Calculated properties

* C14 SrMg₂ in P6₃/mmc: r²SCAN volume 31.3 Å³ per atom [experiment: volume 31.40 Å³/atom (diffraction)]
* orthorhombic ZrPdSb in Pnma: r²SCAN volume 19.7 Å³ per atom [experiment: volume 19.17 Å³/atom (diffraction)]